Calculated properties

rhombohedral ordered Ga0.25Al0.75N (space group R-3m), uniaxially strained by -1.5% along [1-100]
functional: DFT-r2SCAN
cell length c: 28.35 Å
D_calc: 5.089 g/cm3
average nearest-neighbor distance ⟨dNN⟩: 2.007 Å
d_min(Al–first shell): 1.997 Å
longest Al–X distance (X = first-shell neighbor): 2.037 Å
mean transverse normal strain: 0.265 %

alpha-PbO (space group P4/nmm), uniaxially strained by +0.8% along [100]
functional: r²SCAN+rVV10
cell length c: 5.011 Å
D_calc: 9.346 g/cm3
average nearest-neighbor distance ⟨dNN⟩: 2.310 Å
d_min(O–first shell): 2.310 Å
longest O–X distance (X = first-shell neighbor): 2.320 Å
mean transverse normal strain: -0.406 %
measured: unstrained PbO (red, tetragonal (litharge), P4/nmm): density = 9.34 g/cm³ (303 K); unstrained PbO (red, tetragonal, P4/nmm): c = 5.02 Å (X-ray diffraction)

tetragonal HgF (space group I4/mmm)
functional: r²SCAN+rVV10
remark: doubtful
cell length c: 11.02 Å
average nearest-neighbor distance ⟨dNN⟩: 2.156 Å
measured: a = 3.66, c = 10.9 Å (calomel type (D3_1))

tetragonal RbF2 (space group I4/mmm), uniaxially strained by +1% along [100]
functional: DFT-r2SCAN
cell length c: 7.389 Å
D_calc: 3.643 g/cm3
average nearest-neighbor distance ⟨dNN⟩: 2.216 Å
d_min(Rb–first shell): 2.711 Å
longest Rb–X distance (X = first-shell neighbor): 2.930 Å
mean transverse normal strain: -0.303 %

rhombohedral TlO3Cl (space group R3m)
functional: DFT-r2SCAN
remark: doubtful: two programs disagree under PBEsol
cell length c: 8.102 Å
measured: a = 6.092, c = 8.098 Å (298 K, X-ray powder diffraction)

In5AlAs3Bi3 (space group P3m1), -2% uniaxial strain along [11-20]
functional: DFT-r2SCAN
remark: doubtful: two programs disagree under PBEsol
cell length c: 22.18 Å

tetragonal CuAlTe2 (space group I-42d), +3% (100) biaxial strain
functional: DFT-HSE06
cell length c: 12.37 Å
D_calc: 5.059 g/cm3
average nearest-neighbor distance ⟨dNN⟩: 2.637 Å
d_min(Te–first shell): 2.631 Å
longest Te–X distance (X = first-shell neighbor): 2.656 Å
perpendicular strain ε⊥ along the (100) normal: -3.322 %
measured: unstrained CuAlTe2 (chalcopyrite, I-42d): a = 6.023, c = 11.923 Å (300 K, X-ray powder diffraction), density = 5.5 g/cm³

tetragonal BeNaAgSiSe4 (space group I-4), uniaxially strained by -2.4% along [110]
functional: DFT-r2SCAN
cell length c: 9.807 Å
D_calc: 4.390 g/cm3
average nearest-neighbor distance ⟨dNN⟩: 2.361 Å
d_min(Ag–first shell): 2.699 Å
longest Ag–X distance (X = first-shell neighbor): 2.763 Å
mean transverse normal strain: 1.077 %

tetragonal ordered Mg0.2Cd0.8O (space group I4/m), -2% (100) biaxial strain
functional: DFT-HSE06
cell length c: 4.528 Å
D_calc: 7.579 g/cm3
average nearest-neighbor distance ⟨dNN⟩: 2.204 Å
d_min(O–first shell): 2.127 Å
longest O–X distance (X = first-shell neighbor): 2.546 Å
perpendicular strain ε⊥ along the (100) normal: 2.247 %

rhombohedral CoPtF6 (space group R-3), +1.6% (10-10) biaxial strain
functional: DFT-HSE06
cell length c: 13.85 Å
D_calc: 5.758 g/cm3
average nearest-neighbor distance ⟨dNN⟩: 1.948 Å
d_min(Co–first shell): 2.037 Å
longest Co–X distance (X = first-shell neighbor): 2.050 Å
perpendicular strain ε⊥ along the (10-10) normal: -1.262 %
measured: unstrained CoPtF6 (LiSbF6 type, R-3): density = 6.09 g/cm³ (powder); unstrained CoPtF6 (R-3): a = 5, c = 13.81 Å

trigonal TlNaCu2Se2 (space group P-3m1)
functional: DFT-r2SCAN
remark: doubtful
cell length c: 8.980 Å

tetragonal MgSe (space group P4_2/mnm), +1.6% (100) biaxial strain
functional: DFT-r2SCAN
cell length c: 4.339 Å
D_calc: 3.133 g/cm3
average nearest-neighbor distance ⟨dNN⟩: 2.567 Å
d_min(Se–first shell): 2.567 Å
longest Se–X distance (X = first-shell neighbor): 2.598 Å
perpendicular strain ε⊥ along the (100) normal: -3.240 %
measured: unstrained MgSe (rock salt, Fm-3m): density = 4.2 g/cm³

rhombohedral GaTe (space group R-3m), uniaxially strained by +1.5% along [11-20]
functional: r²SCAN+D3(BJ)
cell length c: 25.21 Å
D_calc: 5.339 g/cm3
average nearest-neighbor distance ⟨dNN⟩: 2.540 Å
d_min(Te–first shell): 2.664 Å
longest Te–X distance (X = first-shell neighbor): 2.678 Å
mean transverse normal strain: -0.364 %
measured: unstrained GaTe (monoclinic, C2/m): density = 5.44 g/cm³

Na3TeO3F3 (space group R3), at 6 GPa
functional: DFT-HSE06
remark: doubtful: two programs disagree under PBEsol
cell length c: 13.81 Å
d_min(F–first shell): 2.002 Å
longest F–X distance (X = first-shell neighbor): 2.002 Å

WC-type ZrS (space group P-6m2), -2% (10-10) biaxial strain
functional: DFT-r2SCAN
cell length c: 3.393 Å
D_calc: 5.853 g/cm3
average nearest-neighbor distance ⟨dNN⟩: 2.611 Å
d_min(S–first shell): 2.611 Å
longest S–X distance (X = first-shell neighbor): 2.629 Å
perpendicular strain ε⊥ along the (10-10) normal: 1.719 %
measured: unstrained ZrS (P-6m2): a = 3.446, c = 3.445 Å (powder)

O1-NiO2 (space group P-3m1), -0.8% uniaxial strain along [1-100]
functional: HSE06+D3
remark: doubtful: two programs disagree under rVV10
cell length c: 4.599 Å

tetragonal ordered Cd0.5Hg0.5C2N2S2 (space group I-4)
functional: DFT-r2SCAN
remark: doubtful: two programs disagree under PBEsol
cell length c: 4.242 Å
measured: c = 4.218 Å (X-ray diffraction)

β-HfNBr
functional: r²SCAN+D3(BJ)
remark: doubtful
cell length c: 29.34 Å
measured: a = 3.61, c = 29.294 Å (single crystal, single-crystal X-ray diffraction)

MnGaGe (space group P4/nmm), -2.4% uniaxial strain along [100]
functional: DFT-r2SCAN
cell length c: 5.910 Å
D_calc: 7.017 g/cm3
average nearest-neighbor distance ⟨dNN⟩: 2.513 Å
d_min(Ga–first shell): 2.483 Å
longest Ga–X distance (X = first-shell neighbor): 2.813 Å
mean transverse normal strain: 0.360 %
measured: unstrained MnGaGe (Cu2Sb type, P4/nmm): a = 3.963, c = 5.895 Å

tetragonal AgGaCl4 (space group I-4)
functional: DFT-HSE06
cell length c: 10.44 Å
D_calc: 2.746 g/cm3
average nearest-neighbor distance ⟨dNN⟩: 2.262 Å

RbAgSiF6 (space group P312)
functional: DFT-r2SCAN
remark: doubtful: two programs disagree under PBEsol
cell length c: 5.383 Å

rhombohedral InAl4N2As3 (space group R3m)
functional: DFT-r2SCAN
remark: doubtful
cell length c: 46.84 Å

tetragonal LaCu2BiO2Se2 (space group P4mm), +1.5% (100) biaxial strain
functional: DFT-HSE06
cell length c: 9.050 Å
D_calc: 7.608 g/cm3
average nearest-neighbor distance ⟨dNN⟩: 2.417 Å
d_min(O–first shell): 2.293 Å
longest O–X distance (X = first-shell neighbor): 2.413 Å
perpendicular strain ε⊥ along the (100) normal: -0.952 %

rhombohedral ordered Ga0.8Al0.2P0.6As0.4 (space group R3m), -1.5% (10-10) biaxial strain
functional: DFT-r2SCAN
cell length c: 47.28 Å
D_calc: 4.376 g/cm3
average nearest-neighbor distance ⟨dNN⟩: 2.358 Å
d_min(Ga–first shell): 2.334 Å
longest Ga–X distance (X = first-shell neighbor): 2.423 Å
perpendicular strain ε⊥ along the (10-10) normal: 0.883 %

hexagonal ZnMoN2 (space group P6_3/mmc), +0.75% (10-10) biaxial strain
functional: DFT-HSE06
cell length c: 10.77 Å
D_calc: 8.053 g/cm3
average nearest-neighbor distance ⟨dNN⟩: 2.116 Å
d_min(Zn–first shell): 2.178 Å
longest Zn–X distance (X = first-shell neighbor): 2.195 Å
perpendicular strain ε⊥ along the (10-10) normal: -0.443 %

rhombohedral ordered LaGa0.5Al0.5 (space group R3m)
functional: rVV10
remark: doubtful
cell length c: 17.40 Å

rhombohedral MgGeN2 (space group R3m), +1% (10-10) biaxial strain
functional: DFT-r2SCAN
cell length c: 16.31 Å
D_calc: 4.290 g/cm3
average nearest-neighbor distance ⟨dNN⟩: 1.876 Å
d_min(Ge–first shell): 1.761 Å
longest Ge–X distance (X = first-shell neighbor): 1.761 Å
perpendicular strain ε⊥ along the (10-10) normal: -0.631 %
measured: unstrained MgGeN2 (Pna21): density = 4.41 g/cm³ (X-ray density, X-ray powder diffraction)

hexagonal W3Te4 (space group P6_3/m), uniaxially strained by -3% along [1-100]
functional: DFT-r2SCAN
cell length c: 3.554 Å
D_calc: 10.42 g/cm3
average nearest-neighbor distance ⟨dNN⟩: 2.732 Å
d_min(Te–first shell): 2.723 Å
longest Te–X distance (X = first-shell neighbor): 3.148 Å
mean transverse normal strain: 0.873 %

tetragonal ordered Hg0.8Zn0.2S (space group I-4m2), uniaxially strained by -0.5% along [100]
functional: DFT-r2SCAN
cell length c: 29.56 Å
D_calc: 6.948 g/cm3
average nearest-neighbor distance ⟨dNN⟩: 2.501 Å
d_min(Hg–first shell): 2.556 Å
longest Hg–X distance (X = first-shell neighbor): 2.561 Å
mean transverse normal strain: 0.176 %

hexagonal SrAuSb (space group P-6m2), uniaxially strained by +1.6% along [11-20]
functional: DFT-r2SCAN
cell length c: 13.25 Å
D_calc: 7.883 g/cm3
average nearest-neighbor distance ⟨dNN⟩: 2.968 Å
d_min(Au–first shell): 2.724 Å
longest Au–X distance (X = first-shell neighbor): 2.738 Å
mean transverse normal strain: -0.450 %

CsAuF6 (space group R-3), -1% biaxial strain in the (10-10) plane
functional: DFT-r2SCAN
cell length c: 7.892 Å
D_calc: 5.249 g/cm3
average nearest-neighbor distance ⟨dNN⟩: 2.058 Å
d_min(F–first shell): 1.911 Å
longest F–X distance (X = first-shell neighbor): 1.911 Å
perpendicular strain ε⊥ along the (10-10) normal: 0.603 %
measured: unstrained CsAuF6 (R-3): c = 8 Å (powder XRD)

α-BiB3O6
functional: DFT-r2SCAN
cell length c: 6.544 Å
D_calc: 4.945 g/cm3
average nearest-neighbor distance ⟨dNN⟩: 1.447 Å
conventional unit cell angle β: 105.1 degrees
measured: a = 7.12, b = 4.995, c = 6.508 Å (four-circle X-ray diffraction, on the paper's own axes), density = 4.9 g/cm³